{"formula": "Mn3 S12 Sb4 Sm2", "sg": "C2/m", "xc": "vdW-DF3-opt2", "remark": "in its own antiferromagnetic order; 4f moments left out", "magnetic moment [μB per atom]": 0.0}
{"formula": "KCu4AsS4", "sg": "P21", "case": "on the r2SCAN structure", "xc": "HSE06 with spin-orbit coupling", "calculated energy band gap [eV]": 2.2}
{"formula": "Al1 Br3", "sg": "P2₁/c", "xc": "vdW-DF-cx", "calculated energy band gap [eV]": 3.9}
{"formula": "cubic Cs₂AgSbCl₆", "xc": "B3LYP", "calculated energy band gap [eV]": 2.8}
{"formula": "B1 Co2", "sg": "I4/mcm", "xc": "r2SCAN-L", "lattice parameter a [Å]": 4.939, "unit-cell parameter c [Å]": 4.282, "experimental value": "a = 5.01, c = 4.21 Å (CuAl2 type (C16))"}
{"formula": "Mn5Si3-type Zr5Si3", "sg": "P63/mcm", "xc": "DFT-PBEsol", "longitudinal sound speed [km/s]": 6.53, "shear sound velocity [km/s]": 3.84, "Debye temperature [K]": 476, "experimental value": "Debye temperature 434 K (calorimetric, low-temperature specific heat)"}
{"formula": "V2AlC MAX phase", "sg": "P63/mmc", "xc": "MS2", "remark": "without LO-TO splitting", "ω_max(Γ) [1/cm]": 711}
{"formula": "Al1 O8 Te2 V1", "sg": "P2₁/c", "xc": "vdW-DF2", "ΔE_f [eV atom⁻¹]": -2.1}
{"formula": "Sc5Pb3", "sg": "P63/mcm", "xc": "SCAN", "lattice parameter a [Å]": 8.464, "unit-cell parameter c [Å]": 6.170, "experimental value": "a = 8.467, c = 6.158 Å (diffraction)"}
{"formula": "Mn1 Sn2", "sg": "I4/mcm", "xc": "B3LYP", "ΔE_f [eV atom⁻¹]": 0.2, "experimental value": "formation enthalpy -27.4 kJ/mol (tetragonal, 298 K)"}
{"formula": "CoTiO3", "sg": "R-3", "xc": "DFT-HSE06", "calculated energy band gap [eV]": 3.8, "experimental value": "band gap 2.25 eV"}
{"formula": "hexagonal Na₃Sb", "sg": "P6₃/mmc", "xc": "revPBE", "lattice parameter a [Å]": 5.446, "unit-cell parameter c [Å]": 9.691, "experimental value": "a = 5.366, c = 9.515 Å (hexagonal)"}
{"formula": "O3 Sr1 Zr1", "sg": "Pnma", "xc": "DFT-PBEsol", "ΔE_f [eV atom⁻¹]": -3.4, "experimental value": "formation enthalpy -1767.3 kJ/mol (298 K)"}
{"formula": "carobbiite (KF)", "xc": "revPBE", "optical dielectric constant": 1.89, "experimental value": "electronic permittivity 1.85 (square of refractive index)"}
{"formula": "1T-PtS₂", "case": "geometry: r2SCAN-rVV10", "xc": "G0W0 and the Wannier-Mott model, for the lowest exciton, which may be dark or indirect", "remark": "estimated for the indirect exciton, with the direct one at 1.46 eV, and with the binding by the Wannier–Mott model", "calculated optical band gap [eV]": 1.17, "experimental value": "band gap 0.95 eV (layer-type structure)"}
{"formula": "Ga1 Gd4 S9 Sb1", "sg": "Aea2", "xc": "PBE0", "calculated energy band gap [eV]": 3.8, "experimental value": "band gap 2.41 eV (orthorhombic)"}
{"formula": "gamma-LiAlO₂", "xc": "DFT-PBE", "volume [Å^3/atom]": 11, "experimental value": "volume 10.43 Å³/atom (345 K, diffraction)"}
{"formula": "Ge1 Mn1 P2", "sg": "I4̄2d", "xc": "HSE06+D3", "remark": "D3 may have made this false", "calculated energy band gap [eV]": 1.9}
{"formula": "alpha-Mg3Bi2", "sg": "P-3m1", "xc": "DFT-r2SCAN", "bulk modulus B_0 [GPa]": 41, "experimental value": "bulk modulus 37 GPa (trigonal CaAl2Si2-type, 300 K, equation of state fit to powder XRD)"}
{"formula": "trirutile CoTa₂O₆", "xc": "DFT-PBE", "lattice parameter a [Å]": 4.803, "unit-cell parameter c [Å]": 9.121, "experimental value": "a = 4.73, c = 9.16 Å (trirutile)"}
{"formula": "Th3P4-type La₃Te₄", "xc": "DFT-r2SCAN", "lattice parameter a [Å]": 9.717, "experimental value": "a = 9.621 Å (Th3P4 type)"}
{"formula": "rhombohedral GaF₃", "xc": "LAK", "lattice parameter a [Å]": 4.926, "unit-cell parameter c [Å]": 13.198, "experimental value": "a = 5.012, c = 12.99 Å (293 K, diffraction)"}
{"formula": "triclinic CuWO₄", "xc": "rev-vdW-DF2", "second-order elastic constant C33 [GPa]": 176, "second-order elastic constant C44 [GPa]": 70.6, "second-order elastic constant C66 [GPa]": 70.9}
{"formula": "Br9 Cs3 Sb2", "sg": "P3̄m1", "case": "geometry: r2SCAN-rVV10", "xc": "LC-ωPBE", "calculated energy band gap [eV]": 6.4, "experimental value": "optical gap 2.5 eV (layered vacancy-ordered perovskite, powder, UV-vis reflectance)"}